Simulation summary

Calculations on Ba1 Mg2 O8 P2 [#148] with HSE06 yield an electronic permittivity of 2.69, a refractive index of 1.64, a birefringence of 0.003, a reflectance below the gap of 0.059 and an electronic polarisability of 13.5 Å³ per formula unit.
Calculations on hexagonal CoS with r2SCAN (remark: In frozen waves, with the same functional and other k-points, the mode nearest to the one at 643i cm⁻¹ lies at 354i, so that frequency is doubtful) yield a percent change of axes for 1 percent of volume (a) of 0.40 and a percent change of axes for 1 percent of volume (c) of 0.21.
Calculations on ordered Cd0.5Zn0.5O [#36] with r2SCAN (remark: signs depend on the cell's orientation) yield a piezoelectric strain coefficient (d15) of 20.2 pC/N, a piezoelectric strain coefficient (d24) of -19.6 pC/N, a piezoelectric strain coefficient (d31) of 4.9 pC/N, a piezoelectric strain coefficient (d32) of -10.1 pC/N and a piezoelectric strain coefficient (d33) of 4.1 pC/N.
Calculations on TiP2Se6 [R3] with r2SCAN and r2SCAN+rVV10 yield a refractive indices for light polarised (across c) of 3.218 and a refractive indices for light polarised (along c) of 2.488.
With r2SCAN, we obtain for In1 La3 S6 [#36] (remark: signs depend on the cell's orientation) a second-harmonic coefficient (d33) of -8.41 pm/V, a second-harmonic coefficient (d31) of 5.99 pm/V and a second-harmonic coefficient (d32) of 5.31 pm/V.
Calculations on S1 Ti1 [#187] with r2SCAN yield a mean linear thermal expansion (100 K) of 3.0 ppm/K, a mean linear thermal expansion (200 K) of 7.0 ppm/K, a mean linear thermal expansion (300 K) of 8.5 ppm/K, a mean linear thermal expansion (400 K) of 9.2 ppm/K, a mean linear thermal expansion (500 K) of 9.5 ppm/K and a mean linear thermal expansion (700 K) of 9.8 ppm/K.
Experimentally, O6 Th1 Ti2 (brannerite (monoclinic), C2/m) has a highest zone-centre phonon of 765 cm⁻¹ (ceramic, Raman spectroscopy). Calculations on O6 Th1 Ti2 [#15] with r2SCAN (remark: without LO-TO splitting) yield a top optical phonon of 733 cm⁻¹.
Calculations on L12 VRh3 with r2SCAN yield a strongest Raman line efficiency of 0 ×10⁻⁹ per cm per sr and a total Raman efficiency of 0 ×10⁻⁹ per cm per sr.
With HSE06 + spin-orbit coupling, we obtain for holes in Ba3 In2 O5 Se1 [#123] a Seebeck coefficient at 900 K (doping 1e+18 per cm³) of 688 μV/K, a Seebeck coefficient at 900 K (doping 1e+19 per cm³) of 492 μV/K, a Seebeck coefficient at 900 K (doping 1e+20 per cm³) of 299 μV/K and a Seebeck coefficient at 900 K (doping 1e+21 per cm³) of 141 μV/K.
Calculations on Ga1 H4 K1 [#62] with r2SCAN yield a mean phonon frequency (K) of 96 cm-1, a mean phonon frequency (Ga) of 121 cm-1 and a mean phonon frequency (H) of 1008 cm-1.
Calculations on Ir5 Sn7 [#107] with r2SCAN yield a root mean square Fermi speed of 0.40 ×10⁶ m/s, a coupling weighted logarithmic mean phonon energy of 11 meV, a coupling weighted root mean square phonon energy of 14 meV, a lambda times mean square phonon energy of 72 meV², a phonon energy below which half of lambda lies of 11 meV and a highest phonon energy of 28 meV.
With r2SCAN, we obtain for Ag1 O5 Se1 V1 [#57] a mean electronic permittivity of 5.33.
Calculations on Be1 Hg1 Te2 [#122] (at 300 K) with r2SCAN+rVV10 yield a lattice thermal conductivity within one 100 nm grain (a) of 1.0 W/(m K), a lattice thermal conductivity within one 100 nm grain (b) of 1.0 W/(m K) and a lattice thermal conductivity within one 100 nm grain (c) of 0.69 W/(m K).
Calculations on CdZn3Se4 [P-43m] with r2SCAN yield a band gap's slope at 300 K (by vibrations at a fixed lattice) of -0.30 meV/K, a band gap's zero point shift (by vibrations at a fixed lattice) of -57 meV and a band gap's shift at 300 K (by vibrations at a fixed lattice) of -123 meV.
Calculations on K2Mn(SeO3)2 [R-3m] with r2SCAN+U yield a rms displacement along one axis at 298 K (K) of 0.142 Å, a rms displacement along one axis at 298 K (Mn) of 0.097 Å, a rms displacement along one axis at 298 K (Se) of 0.093 Å and a rms displacement along one axis at 298 K (O) of 0.128 Å.
Calculations on Ca(NH3)2(BH4)2 [Pbcn] with r2SCAN+rVV10 and r2SCAN yield an electron Frohlich coupling of 2.91, an electron polaron binding of 141 meV, an electron polaron mass of 1.4 m_e, a hole Frohlich coupling of 5.43, a hole polaron binding of 276 meV and a mean longitudinal polar phonon of 47 meV.
With r2SCAN, we obtain for Ag1 Sc1 Se2 [#19] (at 300 K) a lattice thermal conductivity of 0.80 W/(m K), an isotopically pure lattice thermal conductivity of 0.80 W/(m K), a lattice thermal conductivity in 100 nm grains of 0.71 W/(m K), a lattice thermal diffusivity of 0.45 mm²/s, an isochoric heat capacity of 1.78 MJ/(m³ K) and a heat capacity weighted anharmonic linewidth percent of frequency of 7.7.
Calculations on Cd4 S1 Se1 Te2 [#121] with r2SCAN+rVV10 yield a rms displacement along one axis at 0 K (Cd) of 0.048 Å, a rms displacement along one axis at 0 K (Te) of 0.043 Å, a rms displacement along one axis at 0 K (Se) of 0.047 Å and a rms displacement along one axis at 0 K (S) of 0.055 Å.
Calculations on holes in Ge1 O8 Sr1 V2 [#15] with HSE06 + spin-orbit coupling yield a Seebeck coefficient at 900 K (doping 1e+18 per cm³) of 800 μV/K, a Seebeck coefficient at 900 K (doping 1e+19 per cm³) of 601 μV/K, a Seebeck coefficient at 900 K (doping 1e+20 per cm³) of 403 μV/K and a Seebeck coefficient at 900 K (doping 1e+21 per cm³) of 205 μV/K.
With HSE06 + spin-orbit coupling, we obtain for holes in HgC4N2H4Cl2 [#12] a Seebeck coefficient at 900 K (doping 1e+18 per cm³) of 806 μV/K, a Seebeck coefficient at 900 K (doping 1e+19 per cm³) of 607 μV/K, a Seebeck coefficient at 900 K (doping 1e+20 per cm³) of 410 μV/K and a Seebeck coefficient at 900 K (doping 1e+21 per cm³) of 217 μV/K.
With r2SCAN, we obtain for Ba1 F8 Sr1 Zn2 [#82] (at 300 K) a frequency below which heat is carried (50%) of 37 cm-1 and a frequency below which heat is carried (90%) of 161 cm-1.
Calculations on Ba3 In2 O16 P4 [#14] (at 300 K) with r2SCAN yield a cubic forces at classical thermal displacements percent of harmonic of 13, a four phonon percent of heat carrying phonons scattering of 14 and a tunnelling percent of conductivity of 26.
Calculations on Sr3Al2As4 [C2/c] with r2SCAN yield a band gap's slope at 300 K (by vibrations at a fixed lattice) of -0.31 meV/K, a band gap's zero point shift (by vibrations at a fixed lattice) of -76 meV and a band gap's shift at 300 K (by vibrations at a fixed lattice) of -138 meV.
Calculations on TmAgS2 [I41md] with r2SCAN yield a strongest infrared line of 147 cm-1, a strongest infrared line's intensity of 470 km/mol, a total infrared intensity of 1756 km/mol and a highest polar longitudinal frequency of 323 cm-1.